Computed values

Compound & Symmetry & Case & Method & Remark & Result & observed \\
\hline
L12 CoPt$_{3}$ & - & - & HSE06 & - & density of electronic states g(E) within roughly 0.2 eV on either side of the Fermi level 0.494 states/eV per atom; spin polarization near E$_{F}$ 1.36 %; maximum site-projected spin moment 2.479 Bohr magnetons & ordered moment 1.64 μB (L1_2 ordered, for Co, bulk, chemically ordered, polarized neutron scattering) \\
ZrSe$_{2}$I$_{2}$ & C2/m, monoclinic & - & HSE06+D3(BJ) & - & m$_{e}$* 0.85 m₀ & - \\
ScRuCo2C & P4/mmm & +2% biaxial strain in the (001) plane & r²SCAN & - & density of electronic states g(E) within roughly 0.2 eV on either side of the Fermi level 0.382 states/eV per atom; spin polarization near E$_{F}$ -10.88 %; maximum site-projected spin moment 1.137 Bohr magnetons; strain energy per atom 11.97 meV per atom; direction-averaged in-plane stress σ$_{ip}$ (positive for tension) 7.916 GPa & - \\
WAg$_{2}$Ni & P4/mmm, tetragonal & - & GGA-PBEsol & without LO-TO splitting & highest phonon wavenumber at q = 0 (without LO–TO splitting) 251 cm-1 & - \\
Zn$_{3}$InGaSe$_{6}$ & R3m, rhombohedral & - & GGA-PBEsol & doubtful: the cells may differ in a second way, such as a distortion that only some of them made, so their differences needn't come from the stated change & theoretical band gap 0.00 eV & - \\
CaPdTe & I4$_{1}$md, tetragonal & - & r²SCAN & - & ΔE$_{f}$ -1.14 eV per atom & - \\
BiSbSe$_{2}$Te & P2$_{1}$/m, monoclinic & - & BEEF-vdW & - & bulk modulus B$_{0}$ 13 GPa & BiSbSe2Te (alloy, R-3m): bulk modulus 46.5 GPa (high-pressure X-ray diffraction) \\
InAl2P2As & I-4m2 & -3% biaxial strain in the (110) plane & GGA-PBEsol & - & theoretical band gap 1.14 eV & - \\
TaTe4 & P4/mcc & +1.12% shear strain between [110] and [001] & GGA-PBEsol & - & strain energy per atom 0.098 meV per atom; shearing stress (τ) 0.109 GPa & - \\
MgZnGaAl$_{2}$ & I4mm, tetragonal & - & PET-OMAD-S (machine-learned potential) & - & minimum optical phonon frequency ω$_{min}$ at the Γ point (imaginary modes negative) 94.64 cm-1 & - \\
LuGaTe$_{3}$ & Cmc2$_{1}$, orthorhombic & - & PET-OMat-S+D3(BJ) (machine-learned potential) & - & bulk modulus B$_{0}$ 28 GPa & - \\
NbSiBi & P4/nmm, tetragonal & - & r²SCAN & without LO-TO splitting & highest phonon wavenumber at q = 0 (without LO–TO splitting) 365 cm-1 & - \\